{"formula": "ordered MgSe0.5Te0.5", "sg": "I-42d", "case": "+0.75% isotropic strain within the (100) plane", "xc": "DFT-r2SCAN", "lattice constant c [Å]": 12.45, "density [g/cm³]": 3.549, "mean distance to the nearest neighbour [Å]": 2.641, "shortest distance from Se to its first shell of neighbours [Å]": 2.592, "longest distance from Se to its first shell of neighbours [Å]": 2.594, "strain normal to the (100) plane [%]": -1.025}
{"formula": "AlB2-type NbB2", "sg": "P6/mmm", "case": "-1.6% isotropic strain within the (10-10) plane", "xc": "DFT-r2SCAN", "lattice constant c [Å]": 3.269, "density [g/cm³]": 7.032, "mean distance to the nearest neighbour [Å]": 1.985, "shortest distance from Nb to its first shell of neighbours [Å]": 2.413, "longest distance from Nb to its first shell of neighbours [Å]": 2.435, "strain normal to the (10-10) plane [%]": 0.858, "experimental value": "unstrained NbB2 (hexagonal, P6/mmm): density = 6.97 g/cm³; unstrained NbB2 (ε, hexagonal, P6/mmm): a = 3.089, c = 3.303 Å"}
{"formula": "SnGe7C2", "sg": "I-4m2", "case": "-1% biaxial strain in the (100) plane", "xc": "DFT-r2SCAN", "lattice constant c [Å]": 27.29, "density [g/cm³]": 5.707, "mean distance to the nearest neighbour [Å]": 2.247, "shortest distance from Sn to its first shell of neighbours [Å]": 2.571, "longest distance from Sn to its first shell of neighbours [Å]": 2.587, "strain normal to the (100) plane [%]": 1.056}
{"formula": "PbTi2SnO6", "sg": "Amm2", "xc": "DFT-r2SCAN", "remark": "doubtful", "lattice constant c [Å]": 9.252}
{"formula": "alpha-V2O5", "case": "+3% isotropic strain within the (100) plane", "xc": "DFT-r2SCAN", "remark": "doubtful: two programs disagree under PBEsol", "lattice constant c [Å]": 4.508, "shortest distance from V to its first shell of neighbours [Å]": 1.572, "experimental value": "V2O5 (Pmmn): a = 11.51, c = 4.37 Å (single crystal, on the paper's own axes)"}
{"formula": "Rb2Ca2SbBi", "sg": "P4mm", "case": "[100] axis strained uniaxially by +1.5%", "xc": "DFT-r2SCAN", "lattice constant c [Å]": 8.518, "density [g/cm³]": 3.795, "mean distance to the nearest neighbour [Å]": 3.374, "shortest distance from Rb to its first shell of neighbours [Å]": 3.750, "longest distance from Rb to its first shell of neighbours [Å]": 4.768, "mean transverse strain [%]": -0.304}
{"formula": "tetragonal BaPbO3", "sg": "I4/mcm", "case": "+2% isotropic strain within the (100) plane", "xc": "DFT-r2SCAN", "lattice constant c [Å]": 8.882, "density [g/cm³]": 8.088, "mean distance to the nearest neighbour [Å]": 2.294, "shortest distance from Ba to its first shell of neighbours [Å]": 2.796, "longest distance from Ba to its first shell of neighbours [Å]": 3.069, "strain normal to the (100) plane [%]": -1.699, "experimental value": "unstrained BaPbO3 (perovskite type): density = 8.352 g/cm³ (X-ray cell volume)"}
{"formula": "Ru2Al3", "sg": "I4/mmm", "case": "[100] axis strained uniaxially by -1%", "xc": "DFT-r2SCAN", "lattice constant c [Å]": 14.31, "density [g/cm³]": 6.984, "mean distance to the nearest neighbour [Å]": 2.535, "shortest distance from Al to its first shell of neighbours [Å]": 2.507, "longest distance from Al to its first shell of neighbours [Å]": 3.087, "mean transverse strain [%]": 0.284}
{"formula": "CdCN2", "sg": "R-3m", "case": "+1.5% biaxial strain in the (11-20) plane", "xc": "DFT-r2SCAN", "lattice constant c [Å]": 14.80, "density [g/cm³]": 4.694, "mean distance to the nearest neighbour [Å]": 1.520, "shortest distance from Cd to its first shell of neighbours [Å]": 2.384, "longest distance from Cd to its first shell of neighbours [Å]": 2.416, "strain normal to the (11-20) plane [%]": -1.679, "experimental value": "unstrained CdCN2 (R-3m): a = 3.532, c = 14.555 Å (diffraction)"}
{"formula": "AgPCO", "sg": "P21/m", "xc": "r2SCAN+D3(BJ)", "remark": "doubtful", "lattice constant c [Å]": 6.120}
{"formula": "Cs2K2OCl2", "sg": "I4/mmm", "xc": "DFT-HSE06", "remark": "doubtful: two programs disagree under PBEsol", "lattice constant c [Å]": 17.53}
{"formula": "CaMnRhP2", "sg": "I-4m2", "case": "+0.5% uniaxial strain along [100]", "xc": "DFT-r2SCAN", "lattice constant c [Å]": 9.846, "density [g/cm³]": 5.586, "mean distance to the nearest neighbour [Å]": 2.444, "shortest distance from Mn to its first shell of neighbours [Å]": 2.280, "longest distance from Mn to its first shell of neighbours [Å]": 2.289, "mean transverse strain [%]": -0.162}